Computed values

K4ZnAsP (R3m), +3% uniaxial strain along [11-20], other dimensions held by PBEsol => calculated band gap 0.78 eV
TiSiC2 (P3m1), P3m1 order with 12% unlike pairs by PBEsol => calculated band gap 0.64 eV
LaAs2FeO6 (R3), in the LaSb2FeO6 lattice by PBEsol => calculated band gap 1.24 eV
rock-salt scandium nitride (Fm-3m) by vdW-DF (remark: doubtful: so small a gap may close between the k-points) => calculated band gap 0.03 eV [experiment: band gap = 0.9 eV]
ScIn2GaO6 (R3) by PBEsol => calculated band gap 2.18 eV
Pb2GeSi5 (Cmm2) by PBE => calculated band gap 0.00 eV
tin monosulfide (SnS) (Pnma), -2.4% equibiaxial strain in (010) by GW (G0W0 from PBE) => calculated band gap 0.86 eV [experiment: unstrained SnS (alpha-SnS, orthorhombic Pnma): band gap = 1.05 eV]
SnSi5Ge6 (Pm), ε_[100] = -1.6%, uniaxial by HSE06@PBE => calculated band gap 0.69 eV